Calculated properties

Within BEEF-vdW, a Ta-on-vanadium substitution (site 1 of 4) in Mo$_3$V$_8$Ti [P3m1] (1 in every 24 substituted) (remark: doubtful: it includes the strain energy of another functional's geometry) is found to have a substitutional energy of 0.56 eV.
A Rh-on-Hf substitution in hexagonal HfB$_2$ (1 in every 8 substituted) was studied in r2SCAN, where its average DOS within approximately ±0.4 eV of the Fermi level equals 0.199 states/eV per atom.
Within MS-B86bl, a Pb-on-In substitution in Ni3Sn-type InTi$_3$ (1 in every 6 substituted) (remark: doubtful: it includes the strain energy of another functional's geometry) is found to have a substitutional energy of 0.15 eV.
A neutral Te vacancy (site 1 of 8) in MgCd5Hg2Te8 [Pm] (32-atom cell, from the pure elements) was studied in PET-OMat-S (machine-learned potential), where its ΔE$_f$ equals 0.10 eV.
Within optB88-vdW, a Ga-on-Au substitution (5-fold site) in AlZn$_4$Au$_3$Sr$_2$ [C222] (1 in every 9 substituted) (remark: doubtful: it includes the strain energy of another functional's geometry) is found to have a substitutional energy of 0.68 eV.
Within HSE06, the (11-20) surface of In3Al2N2P3 [R3m] (7.6 Å film) (remark: doubtful: the run may have ended in a false, metastable or unconverged electronic or spin state) is found to have an electron affinity χ of 4.23 eV.
Within PET-MAD-S 1.6 (machine-learned potential), an Au-on-Cu substitution in CuY$_2$Ca [P4/mmm] (1 in every 8 substituted) is found to have a substitutional energy of -1.35 eV.
A Cd-on-Mg substitution in InIr$_2$Mg [Fm$\bar{3}$m] (1 in every 8 substituted) was studied in HSE06, where its substitutional energy equals 1.38 eV.
Neutral Ni on the Cu site in Cu$_3$NiMg$_2$ [R$\bar{3}$m] (24-atom supercell, referenced to the pure elements) was studied in LDA (remark: doubtful: it includes the strain energy of another functional's geometry), where its ΔE$_f$ equals -0.01 eV.
Within PBEsol, a neutral Cl vacancy defect (site 3 of 3) in MnKCl$_3$ [P$\bar{1}$] (simulation box of 30 atoms) is found to have a M$_{tot}$ per cell of 0.970 Bohr magnetons and a maximum local spin moment of 4.147 Bohr magnetons.
A Br-on-Se substitution in a sheet of ordered GeSe$_{0.5}$Te$_{0.5}$ (in-plane strain ε$_{xx}$ = ε$_{yy}$ = +0.75%, 25% Br) was studied in HSE06, where its calculated widest gap in the density of states around E$_F$ equals 0.593 eV and its calculated E$_{LUMO}$ − E$_{HOMO}$ equals 0.000 eV.
Experimentally, undoped LaBr3 (P63/m) has a band gap of 5.3 eV. Within HSE06, O substituting for Br in hexagonal LaBr3 [P63/m] (16.7% O) (remark: doubtful: a hybrid seldom loses a moment, so this one has probably kept a false state from its start) is found to have a calculated widest gap in the density of states around E$_F$ of 3.512 eV, a calculated E$_{LUMO}$ − E$_{HOMO}$ of 0.000 eV, a M$_{tot}$ per cell of 0.000 Bohr magnetons and a maximum local spin moment of 0.000 Bohr magnetons.
Cd substituting for Au in Mg2AuAg [Fm-3m] (1 in 16) was studied in vdW-DF-cx, where its average DOS within approximately ±0.4 eV of the Fermi level equals 0.278 states/eV per atom.
Within LDA, a Si-on-As substitution (site 6 of 6) in AlGaBAs$_3$ [Pm] (1 in every 24 substituted) (remark: doubtful: it includes the strain energy of another functional's geometry) is found to have a substitutional energy of 0.73 eV.
Within PBEsol, GaHg$_2$CsSe$_4$(1 0 0) surface [I222] (d$_{slab}$ = 13.3 Å) is found to have an ionization potential of 5.24 eV.
A neutral Pt vacancy defect (site 3 of 4) in Sn$_2$InPt$_9$ [P4/mmm] (simulation box of 24 atoms) was studied in AM05, where its average DOS within approximately ±0.4 eV of the Fermi level equals 0.509 states/eV per atom.
Pd$_2$RuHf$_3$ [P4/mmm] was studied in PET-OMat-S (machine-learned potential), where its C$_{44}$ equals 45.56 GPa, its polycrystalline Poisson's ratio ν (Hill average) equals 0.374, its speed of sound (longitudinal, polycrystalline) equals 4.072 km/s, its transverse wave speed c$_T$ in a polycrystalline solid equals 1.828 km/s and its elastic-constant Debye temperature T$_D$ equals 234.5 K.
Within PBEsol+D3(BJ), the neutral H interstitial in BeSe [P4/nmm] (simulation box of 64 atoms) is found to have a M$_{tot}$ per cell of 1 Bohr magnetons and a maximum local spin moment of 0.199 Bohr magnetons.
Within r2SCAN, ZnNb$_4$C$_2$As [Amm2] is found to have a lattice parameter along the a axis of 12.64 Å, a unit-cell parameter b of 3.250 Å, a lattice parameter c of 5.628 Å, a calculated density of 7.700 g cm⁻³, an avg. NN distance r$_{NN}$ of 2.334 Å and an average nearest-neighbor distance around As (CN = 6) of 2.637 Å.
When PbIr (P63/mmc) is measured, the volume is 19.21 Å³/atom (diffraction). PbIr [Cmcm] was studied in PET-OMAD-S (machine-learned potential), where its volume equals 20.8 Å³/atom.
Within r2SCAN, a neutral W vacancy in NbWMo6 [P4/mmm] (32-atom cell) is found to have an average DOS within approximately ±0.4 eV of the Fermi level of 0.596 states/eV per atom.
Ta$_2$Ti(1 1 0) surface [I4/mmm] (d$_{slab}$ = 11.6 Å) was studied in HSE06, where its average DOS within approximately ±0.2 eV of the Fermi level equals 1.109 states/eV per atom.
Within r2SCAN, Cd5ZnS6 [R3] is found to have a lattice parameter along the a axis of 7.108 Å and a lattice parameter c of 20.05 Å.
A Bi-on-Co substitution in L10 PtCo (1 in every 16 substituted) was studied in MACE-MPA-0 (machine-learned potential), where its substitutional energy equals 1.35 eV.